How well do first-principles methods describe C6H12CaO12Zn (C2/c)?

Volume: calculated: r²SCAN+rVV10 8.88 Å³/atom | experiment: 9.42 Å³/atom (292 K, diffraction)